Within PBEsol, La2PbTiO6 (R-3) (remark: doubtful: it includes the strain energy of another functional's geometry) is found to have a ΔHf of -2.89 eV/atom.
Li2Ge2O5 (Ccc2) (on the lattice of Li2Si2O5) was studied in HSE06@PBE, where its calculated lowest direct band-gap energy E_dir equals 5.624 eV.
Experimentally, unstrained SrSnO3 (orthorhombic, Pnma) has a density of 6.56 g/cm³ (powder, X-ray density). cubic SrSnO3 (uniaxial strain ∥ [001]: +1%) was studied in PBE, where its mass per unit volume equals 6.040 g/cm^3, its mean distance to the closest neighbouring atom equals 2.227 Å, its smallest first-neighbour distance of tin equals 2.052 Å, its first-shell Sn bond distance (max.) equals 2.076 Å and its average transverse strain equals -0.210 %.
Within LDA, WNbSe3Te (P3m1) (+1% biaxial strain in the (0001) plane) is found to have a calculated Eg of 0.00 eV.
When Ge1 Se1 (Pnma) is measured, the formation enthalpy is -50.3 kJ/mol (298.15 K, fluorine combustion calorimetry). Within r2SCAN+rVV10, hexagonal Ge1 Se1 (P63mc, #186) (remark: doubtful: it includes the strain energy of another functional's geometry) is found to have a ΔHf of 0.00 eV/atom.
Within vdW-DF-cx, Lu2Bi2AsCl (P3m1) (remark: doubtful: it includes the strain energy of another functional's geometry) is found to have a ΔHf of -0.69 eV/atom.
Within SCAN, tetragonal Cd1 Hg1 Se1 Te1 (I-4m2, #119) (remark: doubtful: it includes the strain energy of another functional's geometry) is found to have a relative energy E_rel (reference: Pmm2 ordering) of -2.201 meV/atom.
Within PBEsol, cubic Ba2 Hf1 O6 Zr1 (Fm-3m, #225) (biaxial ε∥ = -2%, (001) plane) is found to have a cell volume per atom of 14.1 A^3/atom.
Within PBEsol, rhombohedral Fe2 Ni1 Pt1 (R-3m, #166) is found to have a Fermi velocity averaged over the Fermi surface of 3.527 10⁵ m/s and a largest local magnetic moment (spin contribution) of 2.701 μ_B.
Within PET-MAD-S 1.6 (machine-learned potential), cubic Se4 Tl3 V1 (I-43m, #217) is found to have a cell volume per atom of 30.1 A^3/atom.
tetragonal B2 S2 Te1 (I41md, #109) (uniaxial strain ∥ [110]: -1.2%) was studied in PET-MAD-S 1.6 (machine-learned potential), where its cell volume per atom equals 16.9 A^3/atom.
Within PBE, tetragonal Ca1 Hf1 O6 Pb1 Ti1 (I-4, #82) (biaxial ε∥ = -2%, (110) plane) is found to have a cell volume per atom of 12.5 A^3/atom.
Within PET-MAD-S 1.6 (machine-learned potential), rhombohedral Al1 Ga1 N2 (R3m, #160) (biaxial ε∥ = +1%, (11-20) plane) is found to have a lowest optical-branch frequency at the BZ center (negative for an imaginary mode) of 186.6 1/cm.
Within rev-vdW-DF2, monoclinic B1 N2 Sc1 (C2/m, #12) is found to have a ΔHf of -1.26 eV/atom.
Within GFN1-xTB (tight binding), monoclinic C1 Hf1 N5 Ti5 (Cm, #8) (uniaxial strain ∥ [100]: +1%) is found to have an elastic strain energy of 0.925 meV/atom and a uniaxial stress (tension positive) of 2.784 GPa.
As measured, O2 Si1 (P3121) has a volume of 12.58 Å³/atom (diffraction). Within r2SCAN, tetragonal O2 Si1 (I4/mmm, #139) is found to have a cell volume per atom of 17.4 A^3/atom.
SrAu2Se4 (I41/a) was studied in LDA, where its CBM effective mass equals 0.63 m_0.
Within PBEsol, Mg3B2O6 (Pnnm) (-3% biaxial strain in the (010) plane) is found to have a first-shell B bond distance (max.) of 1.389 Å and a lattice strain Δd/d0 of the (010) planes of 1.959 %.
orthorhombic Fe3 Mn2 Ni7 (Fmmm, #69) (biaxial ε∥ = -0.5%, (001) plane) was studied in r2SCAN, where its total magnetic moment per atom equals 1.70 μB/atom.
monoclinic Hf1 K2 Mg1 O4 (C2/m, #12) (uniaxial strain ∥ [001]: +1%) was studied in PBEsol, where its unit-cell parameter a equals 12.21 Å, its lattice parameter b equals 3.187 Å, its c-axis length equals 5.588 Å, its mass per unit volume equals 5.327 g/cm^3, its mean distance to the closest neighbouring atom equals 2.243 Å and its smallest first-neighbour distance of potassium equals 2.663 Å.
RuPt5GeSi5 (Pm) was studied in PBE, where its ΔHf equals -0.55 eV/atom.
TaMoIn6 (P4/mmm) (+1% biaxial strain in the (100) plane) was studied in SevenNet-l3i5 (machine-learned potential), where its elastic strain energy equals 0.433 meV/atom and its average in-plane stress (tensile positive) equals 0.300 GPa.
Within PBEsol, hexagonal Cu4 Ga1 Mg1 (P-6m2, #187) (at 10 GPa) is found to have a unit-cell parameter a of 4.099 Å, a c-axis length of 4.992 Å, a mass per unit volume of 7.960 g/cm^3, a mean distance to the closest neighbouring atom of 2.403 Å and an average nearest-neighbor distance at the 11-coordinate Ga site of 2.556 Å.
Within LDA, rhombohedral Al3 Co4 Si1 (R3, #146) (biaxial ε∥ = +1.6%, (0001) plane) is found to have a total magnetic moment per atom of 0.23 μB/atom.